First-principles data

Within DFT (PBE), Li₂VCrO₄ (C2/m) (+1.5% uniaxial strain along [001]) is found to have a V/N of 9 A^3/atom. Within PBE+U, HgInNiO₄ (Imma) is found to have a V/N of 13 A^3/atom. KSbSe₂ (P2/c) was studied in DFT (PBE), where its V/N equals 35 A^3/atom. Measurements on KSbSe2 (P-1) find a volume of 30.48 Å³/atom (diffraction). Within PW91, Co₇Si₄ (P6̄m2) is found to have a V/N of 11 A^3/atom. hexagonal H₂CdO₂ (-1% uniaxial strain along [0001]) was studied in r2SCAN+D3(BJ)-ATM, where its V/N equals 10 A^3/atom. When unstrained H2CdO2 (Cm) is measured, the volume is 9.85 Å³/atom (diffraction). Within DFT (PBEsol), Mg₂STe (P3m1) is found to have a V/N of 27 A^3/atom. Within GFN1-xTB (tight binding), Sn₂GeSi (P4̄m2) (-1% biaxial strain in the (001) plane) is found to have a V/N of 28 A^3/atom. Within DFT (PBEsol), Mo₄Re (C2/m) (-1% biaxial strain in the (001) plane) is found to have a V/N of 15 A^3/atom. Within PET-OMat-S (machine-learned potential), Co₃NiSi₈ (Pm3̄m) (-1% uniaxial strain along [110]) is found to have a V/N of 13 A^3/atom. Within DFT-LDA, AlSb (P6₃/mmc) is found to have a V/N of 23 A^3/atom. When AlSb (F-43m) is measured, the volume is 28.86 Å³/atom (diffraction). Within DFT (PBE), normal spinel Mg₂SnO₄ is found to have a V/N of 12 A^3/atom. GeSi₂O₆ (C222) was studied in DFT-LDA, where its V/N equals 15 A^3/atom. Within rSCAN, YGaN₂ (P4/mmm) is found to have a V/N of 13 A^3/atom. CdZnCl₄ (I4̄) (-1% biaxial strain in the (100) plane) was studied in PET-MAD-S 1.6 (machine-learned potential), where its V/N equals 28 A^3/atom. TiPt₂Se₆ (P3̄m1) (+1.2% biaxial strain in the (0001) plane) was studied in PBE+D3(BJ), where its V/N equals 21 A^3/atom. Within DFT-LDA, Ru₂GeSi (P2₁) (at 4.5 GPa) is found to have a V/N of 13 A^3/atom. TaTi2ReS8 (P2/m) was studied in r2SCAN+D3(BJ), where its V/N equals 19 A^3/atom. Within PBE+D3(BJ), InN (F-43m) (-2% biaxial strain in the (001) plane) is found to have a V/N of 16 A^3/atom. When unstrained InN (P63mc) is measured, the volume is 15.39 Å³/atom (diffraction). Within GFN1-xTB (tight binding), Sn₃Ge₂Si (Cm) (-2.4% uniaxial strain along [100]) is found to have a V/N of 28 A^3/atom. Within DFT (PBE), InAl3NAs3 (Cm) is found to have a V/N of 22 A^3/atom. MgCdSSe (R3m) was studied in DFT (PBEsol), where its V/N equals 25 A^3/atom. Within CHGNet 0.3.0 (machine-learned potential), NaCl-type MgSe is found to have a V/N of 21 A^3/atom. MnCo7 (Pmm2) was studied in MACE-MPA-0 (machine-learned potential), where its V/N equals 11 A^3/atom. Within r2SCAN meta-GGA, Sc₂TaVO₈ (I4̄) (+1.5% biaxial strain in the (001) plane) is found to have a V/N of 11 A^3/atom. fcc Cu (at 6 GPa) was studied in PET-OMAD-S (machine-learned potential), where its V/N equals 11 A^3/atom. Experimentally, Cu (Fm-3m) at ambient pressure has a volume of 11.83 Å³/atom (diffraction). Within DFT (PBEsol), Li₄Fe₃CoS₈ (R3̄m) is found to have a V/N of 14 A^3/atom. Within PW91, Cs2GeI6 (Fm-3m) is found to have a V/N of 44 A^3/atom. Within DFT (PBEsol), L12 Pd₃Fe is found to have a V/N of 14 A^3/atom. Within MACE-MPA-0 (machine-learned potential), Nb₂W₃C₂N₃ (P6̄m2) (+2% biaxial strain in the (0001) plane) is found to have a V/N of 11 A^3/atom. Within SevenNet-0 (machine-learned potential), Y₄As₃F₃ (P2/m) is found to have a V/N of 24 A^3/atom. Ta₂Nb₄AsP₅ (Cm) (-1% uniaxial strain along [010]) was studied in r2SCAN meta-GGA, where its V/N equals 16 A^3/atom. FeNiGe₂ (Pmc2₁) was studied in PET-OMat-S (machine-learned potential), where its V/N equals 13 A^3/atom.